DFT results

We ran PBE on Mg2Zn3STe4 [Cm] and found that its mean distance d_avg of the 4 nearest atoms from the Zn site is 2.633 Å.

When AuCu5Sn6 [P-3m1] (-0.75% uniaxial strain along [0001]) is calculated with r2SCAN, the density of states within about 0.4 eV of the Fermi energy is 0.306 states/eV per atom, the strain energy is 0.540 meV/atom and the axial stress under uniaxial loading (tensile positive) is -1.050 GPa.

We ran PBEsol on LaYAlScO6 [R3] (remark: doubtful) and found that its m_h* (harmonic average over directions) is 1.905 m0.

We ran PBEsol on Be2NbScSi2 [P-3m1] (at 4 GPa) and found that its lattice parameter a is 3.649 Å, its unit-cell edge length c is 6.843 Å, its mass density is 4.462 g/cm³, its average distance from each atom to its closest neighbor is 2.300 Å and its mean distance d_avg of the 12 nearest atoms from the Nb site is 2.673 Å.

We ran HSE06@PBE on In2GaP3 [Imm2] and found that its calculated band gap is 1.5 eV.

When W4S3Se5 [Cm] (-3% uniaxial strain along [010]) is calculated with GFN1-xTB (tight binding), the strain energy is 10.40 meV/atom and the axial stress under uniaxial loading (tensile positive) is -6.424 GPa.

We ran PBEsol on La2YScO6 [P3m1] and found that its m_h* (harmonic average over directions) is 2.843 m0.

We ran r2SCAN on Si6Ge3CSn2 [Cm] (biaxial ε_∥ = -1.5%, (001) plane) and found that its lattice parameter a is 16.74 Å, its b lattice parameter is 3.839 Å, its unit-cell edge length c is 7.891 Å, its mass density is 4.274 g/cm³, its average distance from each atom to its closest neighbor is 2.270 Å and its d_min(Ge–first shell) is 2.052 Å.

We ran r2SCAN on MgIn2HfO6 [P-3m1] (uniaxially strained by +1.5% along [11-20]) and found that its calculated smallest direct gap is 1.938 eV.

We ran r²SCAN+D3(BJ) on CuTe2I [P21/c] (remark: doubtful) and found that its m_h* (harmonic average over directions) is 0.822 m0.

When Fe2Co3Ni3 [P-4m2] (ε_biax = -2.4% in the (001) plane, all other strains zero) is calculated with MEAM (force field), the strain energy is 19.41 meV/atom and the average in-plane stress (tensile positive) is -12.21 GPa.

When NaLiAl2O4 [C2/m] is calculated with PBEsol (remark: without LO-TO splitting), the ω_max(Γ) is 688 cm⁻¹.

When NaCuSe [P4/nmm] is calculated with PET-MAD-S 1.6+D3(BJ) (machine-learned potential), the lowest zone-center optical phonon frequency (negative if imaginary) is 68.68 cm⁻¹.

We ran PBE+D3(BJ) on CoSnH3 [Cmcm] (uniaxially strained by +3% along [001]) and found that its longest H–neighbour distance in the first coordination sphere is 1.613 Å and its strain averaged over the two transverse directions is -0.489 %.

We ran PBE+D3(BJ) on BiSbSeTe2 [R3m] and found that its B_0 is 39 GPa.

We ran rigid-ion Morse (force field) on rutile (titanium dioxide) and found that its Voigt–Reuss–Hill shear modulus is 131.6 GPa, its E_VRH is 330.9 GPa, its elastic stiffness c11 is 348.0 GPa, its elastic stiffness c12 is 160.3 GPa, its elastic stiffness c13 is 144.8 GPa and its elastic stiffness c33 is 456.6 GPa. Experimentally, it has a shear modulus of 112.4 GPa (rutile, ultrasonic), a Young's modulus of 283 GPa (rutile, ceramic), a C11 of 269 GPa (rutile, 298 K), a C12 of 175 GPa (single crystal, 300 K), a C13 of 149 GPa (rutile, single crystal, 293 K) and a C33 of 460 GPa (rutile, single crystal).

We ran PBE+D3(BJ) on NbReS3Te [P3m1] and found that its density of states within about 0.2 eV of the Fermi energy is 0.963 states/eV per atom.

We ran LAK on hcp magnesium [P63/mmc] (remark: without LO-TO splitting) and found that its ω_max(Γ) is 271 cm⁻¹. As measured, Mg (P63/mmc) has a highest zone-centre phonon of 7.23 THz (hcp, 290 K, Γ3+ mode, from force-constant fit to measured phonon data).

We ran MACE-MPA-0 (machine-learned potential) on FeCoP [Amm2] and found that its Voigt–Reuss–Hill shear modulus is 89.79 GPa and its E_VRH is 234.0 GPa.

We ran PBE on LiZrS2 [R3m] (remark: without LO-TO splitting) and found that its ω_max(Γ) is 336 cm⁻¹.

We ran r2SCAN on PtNi2Si6 [P-3m1] and found that its density of states within about 0.2 eV of the Fermi energy is 0.277 states/eV per atom.

When wurtzite InAs [P63mc] (-1% biaxial strain in the (0001) plane) is calculated with PBEsol, the lowest zone-center optical phonon frequency (negative if imaginary) is 36.87 cm⁻¹.

When L12 VPt3 is calculated with MACE-MPA-0 (machine-learned potential), the atomic volume is 15 Å³ per atom. Experiment gives VPt3 (Pm-3m) a volume of 14.49 Å³/atom (diffraction).

When RuGa [P4/mmm] (at 3 GPa) is calculated with PBE, the calculated band gap is 0.0 eV.

When NiAgCu2 [P-3m1] is calculated with PBEsol, the lowest zone-center optical phonon frequency (negative if imaginary) is 62.89 cm⁻¹.

When SrZrAu2Ga2 [Imm2] (at 0.5 GPa) is calculated with PBE, the atomic volume is 22 Å³ per atom.

When B2NP [R3m] (biaxial ε_∥ = +1%, (0001) plane) is calculated with HSE03, the calculated band gap is 0.9 eV.

When C14 Laves phase NbFe2 [P63/mmc] (-4.5% biaxial strain in the (0001) plane, other dimensions held) is calculated with SevenNet-0 (machine-learned potential), the strain energy is 63.85 meV/atom and the average in-plane stress (tensile positive) is -21.48 GPa.

When SnSi5C6 [R3] (uniaxially strained by -1.5% along [1-100]) is calculated with r2SCAN, the calculated smallest direct gap is 2.877 eV.

We ran rev-vdW-DF2 on wurtzite ZnO [P63mc] and found that its mass density is 5.567 g/cm³, its average distance from each atom to its closest neighbor is 1.989 Å, its lattice parameter a is 3.261 Å, its unit-cell edge length c is 5.273 Å and its minimum nearest-neighbour distance for Zn is 1.989 Å. In the lab, ZnO (P63mc) shows a density of 5.606 g/cm³ (zincite) and a = 3.25, c = 5.206 Å (wurtzite, powder, biosynthesised at pH 12, crystallite size about 15 nm, X-ray diffraction).

We ran r2SCAN on Ba2SrTi3O9 [Cmmm] and found that its longest Ti–neighbour distance in the first coordination sphere is 2.006 Å.

When TiW [Cmmm] (+3% strain along [010], no Poisson relaxation) is calculated with PET-MAD-S 1.6 (machine-learned potential) (remark: without LO-TO splitting), the ω_max(Γ) is 227 cm⁻¹.